Simulation summary

diamond cubic Sn, (001) face, H-terminated 19.9 Å slab
functional: DFT (PBE)
calculated E_gap: 0.0 eV
experiment: bulk Sn (α, Fd-3m): band gap = 0.0 eV (0 K)

zincblende NbN (F4̄3m), (110) face, 8.4 Å thick film
functional: MACE-MPA-0 (machine-learned potential)
specific surface energy: 1.0 J/m^2

AuTl2 (I4/mcm), neutral C interstitial, 24-atom cell, Tl-rich
functional: PET-OMAD-S (machine-learned potential)
energy of formation: 3.7 eV

LaNi₂B₂C (I4/mmm), (100) face, 7.5 Å thick film
functional: DFT (PBEsol)
electronic density of states near the Fermi level (within about 0.2 eV): 0.361 states/eV per atom

hafnium sulfide HfS₂ (P6₃mc), nanosheet, 4 monolayers
functional: HSE06 hybrid DFT
calculated direct band gap: 2.817 eV

aluminum indium oxide AlInO₃ (R3c)
functional: MS2
remark: doubtful: it includes the strain energy of another functional's geometry
ΔE_f: -2.3 eV atom⁻¹

PdCoIr2Si8 (Cmmm)
functional: DFT-LDA
cell length a: 7.925 angstrom
lattice parameter b: 11.08 angstrom
c: 3.930 angstrom

ordered In₀.₄Ga₀.₆P (R3m), (112̄0) face, 4.0 Å thick film
functional: DFT-LDA
calculated E_gap: 1.8 eV
experiment: In0.4Ga0.6P (alloy, F-43m): band gap = 1.85 eV (approximate, 30-35 nm film made by In ion implantation into GaP(111) and annealing)

K (Im3̄m)
functional: DFT (PBE)
crystal density: 0.882 g/cm3
experiment: density = 860 kg/m³ (at STP)

rhodium iridium oxide RhIrO₄ (Cmmm), (010) face, 6.4 Å thick film
functional: MACE-MPA-0 (machine-learned potential)
specific surface energy: 0.7 J/m^2

rocksalt ZrN (Fm3̄m), W substitutional on Zr, substitution level 1/16
functional: optB88-vdW
remark: doubtful
electronic density of states near the Fermi level (within about 0.4 eV): 0.326 states/eV per atom

indium gallium aluminum phosphide InGaAlP₃ (Imm2), (010) face, 8.0 Å thick film
functional: HSE06@PBE
IP: 5.8 eV

half-Heusler ZrCoSb (F-43m)
functional: DFT (PBEsol)
cell length a: 6.024 angstrom
experiment: a = 6.068 Å (MgAgAs type (half-Heusler))

ordered InAs₀.₆Sb₀.₄ (R3m), (112̄0) face, 4.4 Å thick film
functional: MACE-MPA-0+D3(BJ) (machine-learned potential)
specific surface energy: 0.5 J/m^2

ordered MgS₀.₅Se₀.₅ (P3m1), (112̄0) face, 10.3 Å thick film
functional: PBE+D3(BJ)
remark: doubtful: it includes the strain energy of another functional's geometry
specific surface energy: 0.7 J/m^2

ordered Mg₀.₅Zn₀.₅S₀.₅Se₀.₅ (I2₁2₁2₁)
functional: PBE+D3(BJ)
remark: doubtful: the cell isn't fully relaxed
volume: 23 A^3/atom

B1 ScSb, neutral Sc vacancy defect, 32-atom supercell
functional: DFT (PBE)
average displacement of first-nearest-neighbor atoms away from the defect site: -0.043 angstrom
largest host-atom relaxation distance: 0.043 angstrom

ordered InAs₀.₅Sb₀.₅ (P3m1)
functional: r2SCAN meta-GGA
volume: 32 A^3/atom

ordered Cs₀.₂₅Rb₀.₇₅ (Fm3̄m), (110) face, 4.0 Å thick film
functional: r2SCAN meta-GGA
remark: doubtful: it includes the strain energy of another functional's geometry
specific surface energy: 0.1 J/m^2

wurtzite MgTe, P substitutional on Te, doped with 12.5% phosphorus and biaxially strained by -0.75% in the (0001) plane
functional: DFT-LDA
remark: doubtful: the moment doesn't fit the electron count, so bands are partly filled on this k-mesh
total magnetic moment per cell: 0.505 μ_B
largest local magnetic moment (spin contribution): 0.071 μ_B

Heusler Co₂MnSi (Fm3̄m), In substitutional on Si, substitution level 1/8
functional: DFT (PBEsol)
remark: doubtful: the average over energy may be far from the value at the Fermi level itself, and can even change the other way
spin polarisation of the electronic states near the Fermi level: 61.90 %

Hf₂ZrSe₃S₃, nanosheet
functional: DFT (PBEsol)
IP: 5.9 eV

rocksalt SrTe (Fm3̄m), (110) face, 9.4 Å thick film
functional: DFT (PBEsol)
electron affinity χ: 2.6 eV
experiment: SrTe (Fm-3m): electron affinity = 2.4 eV (temperature dependence of conductivity and thermionic emission)

hcp Y (P6₃/mmc), (101̄0) face, 18.7 Å thick film
functional: DFT (PBEsol)
specific surface energy: 1.1 J/m^2